Simulation summary

We ran GGA-PBE on Al3O4 (Imma) (at 6 GPa) and found that its unit-cell edge length a is 5.500 Å, its b-axis length is 6.033 Å, its c is 8.037 Å, its density ρ is 3.610 g/cc, its average nearest-neighbor distance is 1.908 Å and its shortest Al–neighbor distance in the first coordination shell is 1.876 Å. When RuPdGe2 (P2_1) is calculated with GGA-PBEsol, the enthalpy of formation is -0.38 eV per atom. We ran PBE+D3(BJ) on Hf2Zr2SnS10 (P-3m1) (under biaxial strain of +0.75% in the (0001) plane) and found that its out-of-plane strain normal to (0001) is -0.356 %. When Ag6Cu6Sn3Sb (Pmm2) (under biaxial strain of -1.5% in the (001) plane) is calculated with MACE-MPA-0 (machine-learned potential), the strain energy is 1.893 meV atom⁻¹ and the average in-plane normal stress (+ tensile, − compressive) is -1.163 GPa. When HfTiC2 (P4/mmm) is calculated with optB88-vdW, the bulk modulus B is 239 GPa. We ran GGA-PBEsol on B4N3P (Cm) (under biaxial strain of -0.75% in the (001) plane) (remark: without LO-TO splitting) and found that its ω_max(Γ) is 1089 cm^-1. We ran rev-vdW-DF2 on WMoO6 (Pm) (under biaxial strain of +3.6% in the (001) plane) and found that its directionally averaged hole effective mass (harmonic mean) is 2.300 mₑ, its strain energy is 25.67 meV atom⁻¹ and its average in-plane normal stress (+ tensile, − compressive) is 8.372 GPa. We ran rev-vdW-DF2 on Sn7GeO8 (Cm) and found that its calculated minimum direct band gap is 1.577 eV. When SnGeO4 (Cmmm) (ε = +1.5% along [010], all other strain components zero) is calculated with GGA-PBE, the strain energy is 2.655 meV atom⁻¹ and the uniaxial tensile stress (negative in compression) is 5.467 GPa. We ran GGA-PBEsol on dolomite-type SrB2SnO6 and found that its calculated band gap E_g is 3.77 eV. When wurtzite magnesium telluride is calculated with GGA-PBE, the lowest zone-centre optic mode frequency (negative when imaginary) is 39.38 cm^-1, the average electronic part of the relative permittivity is 5.480, the zero-frequency electronic refractive index (directional average) is 2.341 and the birefringence n_∥ − n_⊥ relative to the optic axis is 0.024. We ran LAK on WMo2N3 (C2/m) (ordering with C2/m symmetry, 33% of pairs unlike) (remark: doubtful: it includes the strain energy of another functional's geometry) and found that its total energy minus that of the C2/m configuration in which 50% of pairs are unlike is -0.410 meV atom⁻¹. When MnNi3O4 (P2/m) (+2% biaxial strain in the (001) plane) is calculated with GGA-PBEsol (remark: doubtful: differences from other cells or methods may come from unequal k-meshes, smearings or other settings), the maximum site-projected spin moment is 3.666 μ_B. When δ-AuSn (P6_3/mmc) is calculated with GGA-PBEsol (remark: without LO-TO splitting), the ω_max(Γ) is 162 cm^-1. When Hf2ZrTiO8 (P-42m) (under biaxial strain of -1% in the (001) plane) is calculated with LDA (remark: doubtful), the directionally averaged hole effective mass (harmonic mean) is 2.342 mₑ and the strain energy is 3.592 meV atom⁻¹. When SrZrPt4 (F-43m) is calculated with GGA-PBEsol, the D(E) averaged from about 0.2 eV below to about 0.2 eV above E_F is 0.484 states/eV per atom. When antifluorite Li2Te (Fm-3m) is calculated with GGA-PBE, the lowest zone-centre optic mode frequency (negative when imaginary) is 244.5 cm^-1, the average electronic part of the relative permittivity is 5.023, the zero-frequency electronic refractive index (directional average) is 2.241 and the birefringence n_∥ − n_⊥ relative to the optic axis is 0.000. We ran optB88-vdW on NbW2Al (Fm-3m) and found that its D(E) averaged from about 0.2 eV below to about 0.2 eV above E_F is 0.922 states/eV per atom and its average band velocity magnitude at E_F is 4.404 10⁵ m/s. We ran GGA-PBEsol on a sheet of CPH6F (remark: doubtful) and found that its VBM depth below vacuum is 6.76 eV. When ScGaAl2N4 (Pm) (under biaxial strain of +1.5% in the (010) plane) is calculated with r²SCAN, the electron effective mass m* is 0.32 mₑ. We ran Stillinger-Weber (force field) on ZnSe (R3m) (+0.5% biaxial strain in the (0001) plane) and found that its mean atomic volume is 22.9 Å3/atom. In the lab, unstrained ZnSe (F-43m) shows a volume of 22.55 Å³/atom (diffraction). When NbWS3Te (P3m1) (on the lattice of NbVS3Te) is calculated with LDA, the D(E) averaged from about 0.2 eV below to about 0.2 eV above E_F is 0.446 states/eV per atom. We ran LDA on InGa2AlP4 (Pm) and found that its directionally averaged hole effective mass (harmonic mean) is 0.239 mₑ. We ran SevenNet-0 (machine-learned potential) on SrCaV2O6 (P4/mmm) (remark: without LO-TO splitting) and found that its ω_max(Γ) is 563 cm^-1.